## HfTaMoNb2C5 (Imm2)
PET-MAD-S 1.6 (machine-learned potential) results
volume: 11.2 Å³ per atom

## ordered In0.2Ga0.8P0.4Sb0.6 (Imm2)
PBEsol results
volume: 26.0 Å³ per atom

## Y3TaO7 (Cmcm)
PBEsol results
volume: 13.0 Å³ per atom
expt.: Y3TaO7 (C2221): volume 13.17 Å³/atom (diffraction)

## ordered Sc0.5In0.5N (Pmmn)
LDA results
volume: 11.5 Å³ per atom

## BiSbV2O8 (P422)
PBE+U results
volume: 12.7 Å³ per atom

## Ni3Cu (C2/m)
PBEsol results
volume: 10.6 Å³ per atom

## GaAs
AM05 results
volume: 23.3 Å³ per atom
expt.: volume 22.59 Å³/atom (diffraction)

## ordered Cd0.2Mg0.6Zn0.2Te (Pm)
PET-OMat-S (machine-learned potential) results
volume: 33.9 Å³ per atom